First-principles data

- LiS₆Ti₃ (P-3m1), neutral Li-on-Ti antisite (site 2 of 2), 30-atom supercell: PBE+D3(BJ) density of states within about 0.4 eV of the Fermi level 0.309 states/eV per atom
- CSTl₂V (P-6m2), substitutional N on the C site, substitution level 1/7: GGA-PBEsol lattice constant a 3.457 Å, lattice constant c 9.349 Å, mean distance from the doped site to its 3 nearest neighbours 1.945 Å, change in volume per atom -0.225 %
- AgAl₃CoNi (P3m1), (11-20) surface, 8.4 Å thick film: r²SCAN work function 4.8 eV
- N₃Nb₂V (Pmn2₁), (100) surface, 8.7 Å thick film: PET-MAD-S 1.6 (machine-learned potential) surface energy 3.2 J/m²
- ordered GaP₀.₄As₀.₆ (R3m), (11-20) surface, 7.9 Å thick film: GGA-PBE ionization energy 5.0 eV
- CGe₂Si₂Sn (P3m1), (11-20) surface, 3.8 Å thick film: HSEsol calculated band gap 1.2 eV
- CuAu-I ordered In₀.₅Ga₀.₅As: GGA-PBE lattice constant a 4.216 Å, lattice constant c 5.993 Å
- SnO2 (I-42d): GGA-PBE lattice constant a 5.835 Å, lattice constant c 8.135 Å, density 3.614 g/cm³, mean distance to the nearest neighbour 1.970 Å, shortest distance between two atoms 1.970 Å; vs measured: SnO2 (cassiterite, P42/mnm): density = 6.99 g/cm³ (gem-quality mineral)
- Ni3Si (Pm-3m), neutral B interstitial, 32-atom cell, Si-rich: GGA-PBE formation energy 1.0 eV
- ordered Zr₀.₂₅Ti₀.₇₅N (C2/m), substitutional Pb on the Ti site (site 1 of 2), dopant: Pb, 16.7%: GGA-PBEsol density of states within about 0.4 eV of the Fermi level 0.348 states/eV per atom
- sodium yttrium sulfide (NaYS₂) (R-3m), (11-20) surface, 5.9 Å thick film: rSCAN electron affinity 2.8 eV
- CuCrBr4 (P2/m), sheet, 1 layer: vdW-DF2 formation energy -0.8 eV per atom
- η-AuSn₄ (Ccce), (001) surface, 13.3 Å thick film: GGA-PBE surface energy 0.4 J/m²
- NbS₈TaW₂, two-dimensional (2D) nanosheet: GGA-PBE work function 5.9 eV
- CdI2-type germanium diiodide (P-3m1), two-dimensional (2D) nanosheet, thickness of 2 layers: PBE0@PBE calculated smallest direct gap 3.581 eV; vs measured: bulk GeI2 (P-3m1): band gap = 2.59 eV (optical measurement)
- ordered W₀.₅Mo₀.₅O₃ (Pm): DFT-LDA calculated widest gap near the Fermi level 1.382 eV, calculated gap between filled and empty levels 1.382 eV